Calculated properties

[HSE] ThFe₂P₂ (Pnma, orthorhombic): calculated smallest valence-to-conduction band separation at the same k-point = 0.96 eV, calculated Eg (with SOC) = 0.87 eV
[HSE] alpha-zinc molybdate: calculated smallest valence-to-conduction band separation at the same k-point = 5.17 eV; vs experimental value: optical gap 3.96 eV (roughly, as the cut-off of a 2 mm thickness, at an unstated temperature, by optical transmission, on a single crystal)
[HSE] RhBO3 (Pnma): calculated smallest valence-to-conduction band separation at the same k-point = 2.66 eV
[HSE] GaGe2Sb (I-42d): calculated smallest valence-to-conduction band separation at the same k-point = 0.41 eV, calculated Eg (with SOC) = 0.27 eV